Calculated properties

According to HSE06@PBE, InLiSe$_2$ in Pna2$_1$ ((010) in-plane biaxial strain of -2%) has a calculated energy band gap of 2.56 eV. In experiments on unstrained InLiSe2 (Pna21), the band gap is 2.86 eV. At the DFT-PBE level, C$_2$VW in P$\bar{6}$m2 shows a calculated energy band gap of 0.00 eV. According to WC, cubic HfO$_2$ has a calculated energy band gap of 3.74 eV. As measured, HfO2 (phase not stated) has a band gap of 5.68 eV. According to DFT-PBE, a nanosheet of PtS$_2$Se$_2$Sn has a calculated energy band gap of 1.26 eV. At the DFT-HSE06 level, cubic O$_3$SnTi shows a calculated energy band gap of 2.07 eV. Experimentally, O3SnTi (R-3) has a band gap of 1.82 eV (powder, diffuse reflectance). At the r²SCAN+rVV10 level, C$_2$RuTa in P$\bar{6}$m2 (3 GPa) shows a calculated energy band gap of 0.00 eV. According to HSE06@PBE, HgP$_4$ in P4$_1$2$_1$2 (fixed ZnP$_4$ cell) has a calculated energy band gap of 1.06 eV. At the DFT-HSE06 level, Mg4SSeTe2 in P3m1 shows a calculated energy band gap of 2.61 eV. According to DFT-HSE06, ordered Sn$_{0.1}$Si$_{0.9}$ in I$\bar{4}$m2 has a calculated energy band gap of 0.83 eV. At the DFT-HSE06 level, HfO$_6$Pb$_2$Ti in R3m shows a calculated energy band gap of 4.04 eV. At the DFT (LDA) level, CCo$_3$Zn in Pm$\bar{3}$m shows a calculated energy band gap of 0.00 eV. At the TPSS level, ordered Hf$_{0.5}$Zr$_{0.5}$ in P$\bar{6}$m2 shows a calculated energy band gap of 0.00 eV.